Calculated properties

We ran DFT-LDA on CoSb₆Se₂ (P6̄2m) and found that its N(E_F) is 0.689 states/eV per atom. When HgMn (Pm-3m) is measured, a = 3.325 Å (diffraction). When CsCl-type HgMn (Pm3̄m) is calculated with GGA-PBEsol, the cell length a is 3.233 Å, the density ρ is 12.55 g/cm3, the mean nearest-neighbour distance is 2.800 Å, the d_min(Mn–first shell) is 2.800 Å and the d_max from Mn to its first coordination shell is 2.800 Å. We ran GGA-PBEsol on AuCu₂Ni₃Sn₂ (Pm) and found that its average DOS within approximately ±0.2 eV of the Fermi level is 0.523 states/eV per atom. When AlAsBN (R3m) (on the lattice of AlBNP) is calculated with GGA-PBEsol, the calculated band gap is 0.00 eV. In the lab, InP (F-43m) shows a nanoindentation hardness of 5.1 GPa, a longitudinal speed of sound of 5.16 km/s, a transverse speed of sound of 3.1 km/s and a Debye temperature of 321 K (zincblende, 0 K). When ZB indium phosphide is calculated with GFN1-xTB (tight binding), the H_V (empirical estimate) is 3.923 GPa, the longitudinal sound velocity v_l (polycrystalline) is 4.753 km s⁻¹, the transverse wave speed c_T in a polycrystalline solid is 2.392 km s⁻¹ and the elastic Debye temperature θ_D is 267.3 K. We ran GGA-PBEsol on Be₂PtRu (P4/mmm) and found that its E_f is -0.49 eV/atom. We ran PBE0@PBE on AlB₃N₄ (C2/m) (+0.5% biaxial strain in the (001) plane) and found that its calculated band gap is 4.75 eV. When As₂PTlZn₃ (P6̄m2) is calculated with SCAN, the calculated band gap is 0.00 eV. We ran GGA-PBE on thortveitite-type In2Ge2O7 (C2/m) (-1.6% uniaxial strain along [100]) and found that its harmonic mean of the directional hole effective masses is 1.432 m0, its E_strain is 1.372 meV per atom and its uniaxial stress (+ tensile, − compressive) is -1.891 GPa. We ran GGA-PBE on Ga₄PSb₃ (P4̄3m) (on the lattice of In4Sb3P) and found that its calculated band gap is 0.00 eV. We ran r²SCAN on GaIn₃Sb₄ (R3m) and found that its mean atomic volume is 33.7 Å³/atom. When beta-gallium(II) sulfide (+4.5% biaxial strain in the (0001) plane, other dimensions held) is calculated with PBE+D3, the lowest zone-centre optic mode frequency (negative when imaginary) is 18.40 1/cm. As measured, HILi2O (Pnma) has a = 10.339, b = 5.567, c = 6.643 Å (diffraction, on the paper's own axes). We ran GGA-PBEsol on HILi₂O (Pnma) and found that its cell length a is 10.41 Å, its b-axis lattice constant is 5.556 Å, its cell length c is 6.475 Å, its density ρ is 2.800 g/cm3 and its mean nearest-neighbour distance is 1.680 Å. When a two-dimensional crystal of SeSnTe (+1.2% biaxial strain in its plane) is calculated with DFT-LDA (remark: doubtful), the E_vac − E_F is 5.28 eV. When calcium carbonate (Pnma) (on the lattice of PbCO3) is calculated with DFT-LDA, the calculated band gap is 3.89 eV. We ran AM05 on LiNaO₆Ta₂ (R3) and found that its conduction-band effective mass is 0.86 m0. In the lab, TaS2 (P63/mmc) shows a formation enthalpy of -354 kJ/mol (powder, Kubaschewski's thermochemical tables). When 2H-tantalum disulfide is calculated with DFT-LDA (remark: doubtful: it includes the strain energy of another functional's geometry), the E_f is -1.24 eV/atom. When NaTa3O8 (Pmmn) (-1.2% uniaxial strain along [010]) is calculated with GGA-PBEsol, the calculated lowest direct bandgap is 3.120 eV. We ran GGA-PBE on CrPb (P6₃/mmc) (remark: not the ground state) and found that its net magnetic moment μ is 1.73 μ_B/atom. We ran GGA-PBE on AgCl₆Cs₂Sc (P4/mmm) and found that its calculated band gap is 0.00 eV. We ran HSE06@PBE on MoO₉W₂ (Cmmm) and found that its calculated band gap is 1.89 eV. We ran r²SCAN on TaWS2Se2 (P3m1) and found that its average DOS within approximately ±0.2 eV of the Fermi level is 0.410 states/eV per atom. We ran DFT-LDA on Pb5Ge11 (P3m1) (+1% biaxial strain in the (0001) plane) (remark: doubtful: the k-mesh, or the interpolation on it, may be too coarse) and found that its average DOS within approximately ±0.4 eV of the Fermi level is 0.217 states/eV per atom. We ran GGA-PBEsol on KLaO₆Sn₂ (P4/mmm) (remark: without LO-TO splitting) and found that its top zone-centre optical mode is 732 1/cm.